Calculated properties

Task: estimate the DFT-PBEsol result for MoRuNi2 (space group Pmmm).
Answer: calculated band gap 0.0 eV

Q: What does DFT-PBEsol give for InGaPAs (space group P-4m2) (biaxially strained by +0.75% in the (001) plane)?
A: The electron band mass is 0.03 mₑ.

Task: estimate the PET-OMat-S (machine-learned potential) result for AlGa3N2P2 (space group P3m1) (biaxially strained by +0.8% in the (0001) plane).
Answer: average volume per atom 16 A^3/atom

Task: estimate the DFT (LDA) result for wurtzite BN.
Answer: mean high-frequency relative permittivity 4.606
When BN (cubic, F-43m) is measured, the electronic permittivity is 4.5 (300 K).

Task: estimate the DFT (LDA) result for Se (space group C2/m) (at 3 GPa).
Answer: calculated band gap 0.0 eV
As measured, Se (hexagonal (grey, metallic), P3121) at ambient pressure has a band gap of 1.79 eV (300 K).

Q: What does MACE-MPA-0 (machine-learned potential) give for CoPd (space group R-3m) (biaxially strained by +1.5% in the (10-10) plane)?
A: The elastic strain energy is 5.709 meV/atom and the ⟨σ∥⟩ (tension positive) is 4.403 GPa.

Q: What does SevenNet-l3i5 (machine-learned potential) give for PbTiO2Se (space group P4mm) (remark: without LO-TO splitting)?
A: The highest optical phonon frequency at Γ is 419 1/cm.

Q: What does PET-OMAD-S (machine-learned potential) give for HAlO2 (space group Pmn21) (at 10 gigapascals) (remark: doubtful)?
A: The average volume per atom is 7 A^3/atom.
Experiment gives HAlO2 (Pmn21) at ambient pressure a volume of 7.05 Å³/atom (diffraction).

Q: What does MACE-MPA-0 (machine-learned potential) give for zincblende InSb (uniaxially strained by +2% along [110])?
A: The elastic strain energy is 1.978 meV/atom and the axial stress under uniaxial loading (tensile positive) is 0.870 GPa.

Q: What does PET-OMat-S (machine-learned potential) give for IrCo2Ni (space group P3m1) (uniaxially strained by +0.5% along [1-100])?
A: The elastic strain energy is 0.290 meV/atom and the axial stress under uniaxial loading (tensile positive) is 1.526 GPa.

Q: What does SevenNet-l3i5 (machine-learned potential) give for CoCu2Al2 (space group R3m)?
A: The average volume per atom is 13 A^3/atom.

Q: What does LAK give for Na2AgSbBr6 (space group Fm-3m)?
A: The hole conductivity effective mass (directional harmonic mean) is 0.327 mₑ.

Task: estimate the DFT-r2SCAN result for AlPt (space group Pm-3m) (same cell size and shape as NiPt).
Answer: mean density of states in a window of roughly ±0.2 eV centred on EF 0.296 states/eV per atom

Q: What does optB86b-vdW+U give for KNaCr2Se4 (space group C2/m) (spins ferromagnetic)?
A: The net magnetization is 0.8 μ_B/atom.

Q: What does optB88-vdW give for zincblende InP (space group F-43m) (uniaxially strained by -0.75% along [110]) (remark: without LO-TO splitting)?
A: The highest optical phonon frequency at Γ is 288 1/cm.
Measurements on unstrained InP (zinc blende, F-43m) find a highest zone-centre phonon of 305 cm⁻¹ (single crystal, 300 K, Raman scattering).

Task: estimate the DFT-r2SCAN result for BaSrTi2O6 (space group Fm-3m) (+0.75% biaxial strain in the (001) plane).
Answer: elastic strain energy 1.390 meV/atom and ⟨σ∥⟩ (tension positive) 2.661 GPa

Q: What does r2SCAN+rVV10 give for Pb3ZrTi2O9 (space group Cmmm) (at 2 gigapascals)?
A: The hole conductivity effective mass (directional harmonic mean) is 0.485 mₑ.

Task: estimate the DFT (LDA) result for ScAlO3 (space group R-3).
Answer: electron band mass 2.49 mₑ

Task: estimate the MEAM (force field) result for Pt5Al3 (space group Pbam) (biaxially strained by -1.2% in the (001) plane).
Answer: average volume per atom 14 A^3/atom

Task: estimate the DFT-PBE result for a free-standing 2D crystal of RuOCl2 (in-plane strain: +1%, biaxial) (remark: without LO-TO splitting).
Answer: highest optical phonon frequency at Γ 723 1/cm

Q: What does DFT (LDA) give for MnTe (space group Fm-3m) (remark: not the ground state)?
A: The Debye temperature from elastic constants is 274.9 K.
Measurements on MnTe (P63/mmc) find a Debye temperature of 166 K (calorimetric, from heat capacity at 80 to 100 K).

Q: What does DFT-HSE06 give for InB3P4 (space group Amm2)?
A: The calculated band gap is 0.0 eV.

Task: estimate the PBE+D3(BJ) result for a free-standing 2D crystal of GaTe (in-plane strain: -0.75%, biaxial).
Answer: IP 5.3 eV

Task: estimate the DFT-r2SCAN result for Cu2ZnSnS4 (space group Pmn21).
Answer: calculated lowest direct bandgap 0.269 eV